First-principles data

Formula	Symmetry	Theory	Average volume per atom [A^3/atom]	expt.
CaYCuS3	C2/m	DFT (PBEsol)	20.2	-
Mg3Cd	Pm-3m	MS-B86bl	22.2	-
TaPd2P2	P-3m1	HSEsol	15.2	-
α-BaSnP₂O₈	-	DFT (r2SCAN)	14.2	volume 14.13 Å³/atom (293 K, diffraction)